compound; space group; system; measured; functional; remark; mean atomic volume [Å³ per atom]
Zr2Nb2AlGa; P4mm, #99; superlattice, 1/1 stacking; -; r2SCAN meta-GGA; -; 19
MgAl2Se2S2; C2; 1 + 1 superlattice; -; PET-OMAD-S (machine-learned potential); -; 23
HfNbCSe; P-6m2; -; -; mBEEF; -; 15
MoWCr4; Pmma, #51; superlattice, 2/2 stacking; -; r2SCAN meta-GGA; -; 13
MgZrCo4; F-43m, #216; -; -; EAM (force field); -; 14
InGaAs2; P3m1, #156; superlattice, 2/2 stacking; -; GFN1-xTB (tight binding); -; 25
IrRhSi2; Pmn21, #31; superlattice, 2/2 stacking; -; SG4; -; 14
lead disulfide; Pnnm, #58; -; -; GGA-PBEsol; -; 27
AlGaSnBi2; P4/nmm, #129; superlattice, 1/1 stacking; -; vdW-DF-cx; -; 27
FeB-type TiSi; Pnma; -; -; GGA-PBEsol; -; 15
Mo2B3; Cmcm, #63; -; -; MACE-MPA-0 (machine-learned potential); -; 9
Ta4Nb2Mo3W3; R-3m, #166; superlattice, 1/1 stacking; -; PET-OMAD-S (machine-learned potential); -; 17
NbMoRu2Co2; P-3m1, #164; superlattice, 2/2 stacking; -; GGA-PBEsol; -; 13
Pd2Al; I4/mcm, #140; -; -; r2SCAN meta-GGA; -; 15
TaNi; Pmma, #51; -; -; r2SCAN meta-GGA; -; 14
Ca6SiGeO2; P4/mmm, #123; superlattice, 2/2 stacking; -; HSE03; -; 21
SrCeN2; R-3m; -; volume = 17.00 Å³/atom (diffraction); GGA-PBEsol; -; 17
CoPt2NiAl4; Pmmm; -; -; GGA-PBEsol; -; 13
Cs2MoI3Br3; P3m1, #156; superlattice, 1/1 stacking; -; PET-OMat-S (machine-learned potential); -; 43
BaSrNi6; R-3m; 1 + 1 superlattice; -; PET-OMat-S (machine-learned potential); -; 19
Fe3Co; Pmmn; -; -; r2SCAN meta-GGA; doubtful: it relaxed to a cell whose proportions differ from the given one's by over 8%; 12
bismuth selenide iodide; P63mc, #186; -; BiSeI (Pnma): volume = 32.34 Å³/atom (293 K, diffraction); DFT-LDA; -; 33
MoSi; Pnma, #62; -; -; PET-OMAD-S (machine-learned potential); -; 15
Ge2HfZrO6; Pm; 1 + 1 superlattice; -; HSE06 hybrid DFT; -; 14